Calculations on NbTaWMo in Pmmm with PET-MAD-S 1.6 (machine-learned potential) yield an enthalpy of formation of -0.09 eV/atom. Calculations on LaY3Pd4O10 in Pm (-1.2% biaxial strain in the (001) plane) with GGA-PBEsol yield a lowest zone-centre optic mode frequency (negative when imaginary) of 102.0 cm⁻¹, an ε_∞ (isotropic average) of 7.414 and a polarization-averaged long-wavelength refractive index of 2.723. Calculations on BiTe in Fm-3m with DFT-LDA yield a V/N of 32.2 Å³ per atom. In experiments on it, the volume is 33.85 Å³/atom (diffraction). With GGA-PBEsol, we obtain for CaSnSb₂O₈ in Cmmm (remark: doubtful: it relaxed to a cell whose proportions differ from the given one's by over 8%) a static relative permittivity of 13.2.